DFT (PBEsol) gives Cd₃Y (space group #225) (at a pressure of 4 GPa) a volume of 20.8 A^3/atom. In experiments on Cd3Y (Fm-3m) at ambient pressure, the volume is 25.45 Å³/atom (diffraction).

DFT (PBE) gives B2 HgLi (uniaxially strained by +0.75% along [110]) a volume of 17.3 A^3/atom. When unstrained HgLi (Pm-3m) is measured, the volume is 17.76 Å³/atom (diffraction).

PET-OMAD-S (machine-learned potential) predicts that Cs2Cu2Br3Cl3 (space group Fmm2) has a volume of 27.6 A^3/atom.

DFT (PBE) gives GaNi₄Tb (space group #191) a volume of 14.3 A^3/atom.

DFT (r2SCAN) gives HfTiC₂ (space group #123) a volume of 11.5 A^3/atom.

DFT (PBE) gives CuGeO₂ (space group #129) (at a pressure of 7.5 GPa) a volume of 13.4 A^3/atom.

DFT (PBE) predicts that Ga₂PAs (space group #26) (uniaxially strained by +3.6% along [010]) has a volume of 22.7 A^3/atom.

DFT (PBEsol) gives TlRbYb₂S₂Se₂ (space group #160) (-1.2% (0001) biaxial strain) a volume of 25.9 A^3/atom.